Formula  Space group  System  experiment  Method  Remark  Result
TiSn3S7Te  P3m1  -  -  r2SCAN+D3(BJ)  -  mean density of states in a window of roughly ±0.4 eV centred on E_F 0.272 states/eV per atom
zinc telluride  P6_422  substitutional tungsten on the zinc site, 1-in-12 replacement  -  HSE06  -  substitution energy E_sub 4.08 eV
Rb2ReI6  Fm-3m  -  -  HSE06  not the ground state  maximum site-projected spin moment 2.420 μB
TaIr3Al2  P4/mmm  Ni substituting for Al, 1 in 8  -  HSE06  doubtful  total magnetization of the cell 1.543 μB
CaLaPt4  F-43m  -  -  HSE12  -  mean density of states in a window of roughly ±0.4 eV centred on E_F 0.485 states/eV per atom
Y2LuScO6  P2_1/c  -  -  HSE03  -  calculated E_g^dir 5.816 eV; m_h* (harmonic average over directions) 0.967 m_e
InNbO4  P2/c  Si substituting for In, 1 in 4  -  r2SCAN  -  substitution energy E_sub 0.21 eV
AuBiO2  P21/m  -  -  SevenNet-0 (machine-learned potential)  -  enthalpy of formation -0.82 eV per atom
Au5Ag4(100) surface  I4/mmm  t_film = 13.0 Å  -  r2SCAN  -  average nearest-neighbor distance 2.844 Å; film thickness (nucleus to nucleus) 11.62 Å; minimum atomic pair distance r_min 2.807 Å
Sn2MnTe4  C2/m  -  -  PBEsol  -  calculated energy gap 0.00 eV
SnSSe  C2  neutral tin-on-selenium antisite defect, cell size N_atoms = 36  SnSSe (alloy, P-3m1): band gap = 1.59 eV (nanostructure, diffuse reflectance)  HSE06  -  calculated widest gap in the density of states around E_F 1.750 eV; calculated HOMO-LUMO gap 1.750 eV
CuTe2Se2  P-1  neutral selenium-on-tellurium antisite defect, cell size N_atoms = 30  -  PBEsol  -  average nearest-neighbor outward relaxation at the defect site -0.039 Å; displacement d_max of the most displaced host atom 0.168 Å
Nb6PtGe  Pm-3  neutral vacant germanium site, cell size N_atoms = 32  -  HSE06  -  mean density of states in a window of roughly ±0.4 eV centred on E_F 0.867 states/eV per atom
Mg4IrCu2  -  (0001)-oriented film, ~14 Å thick, indexed on the ordered crystal's axes, outermost Mg replaced by Al  -  PBEsol  -  work function Φ 4.43 eV
Hf2TiSe4Te2  C2/m  Sb substituting for Hf, 1 in 6  -  HSE06+D3(BJ)  doubtful: it includes the strain energy of another functional's geometry  substitution energy E_sub 3.87 eV
Mo5RuPtAl  Pmm2  neutral Ru vacancy, 32-atom cell, from the pure elements  -  r2SCAN  -  energy of formation 2.70 eV
V6CrGa  Pm-3  Si substituting for Ga, 1 in 4  -  r2SCAN  -  lattice parameter a 4.705 Å; average distance from the dopant site to its 12 nearest neighbors 2.615 Å; ΔV/V (per-atom volumes) -0.546 %
Ca5Ag4Zn  P4/mmm  (101) surface, 7.2 Å film  -  r2SCAN+rVV10  -  mean density of states in a window of roughly ±0.2 eV centred on E_F 0.591 states/eV per atom
MnRhP(001) surface  Pnma  t_film = 7.0 Å  -  PBEsol  -  mean density of states in a window of roughly ±0.2 eV centred on E_F 0.559 states/eV per atom; spin polarization near the Fermi level -6.69 %; maximum site-projected spin moment 3.388 μB
gadolinium sesquisulfide  Pnma  substitutional selenium on the sulfur site (site 3 of 3), 1-in-24 replacement  undoped Gd2S3 (phase not stated): band gap = 2.55 eV  HSE06  -  calculated widest gap in the density of states around E_F 1.091 eV; calculated HOMO-LUMO gap 1.091 eV; total magnetization of the cell 112 μB; maximum site-projected spin moment 7.016 μB
ordered Ge1.5Si1.5N4  P3  substitutional gallium on the germanium site (site 1 of 2), 1-in-6 replacement  -  r2SCAN  -  substitution energy E_sub 1.21 eV
ilmenite-type ZnGeO3  R-3  Ta substituting for Zn, 12.5% Ta  -  HSE06  -  calculated widest gap in the density of states around E_F 2.239 eV; calculated HOMO-LUMO gap 0.000 eV
copper(II) tantalate  Imm2  -  -  SevenNet-l3i5+D3(BJ) (machine-learned potential)  -  G_VRH 71.54 GPa; Young's modulus (Voigt–Reuss–Hill average) 184.9 GPa; ν_VRH 0.292; v_L (polycrystal) 5.570 km/s; aggregate shear-wave velocity V_S 3.018 km/s; Debye characteristic temperature from elastic data 434.9 K
ScCoSn4  Fmmm  -  -  HSE06  -  mean density of states in a window of roughly ±0.4 eV centred on E_F 0.361 states/eV per atom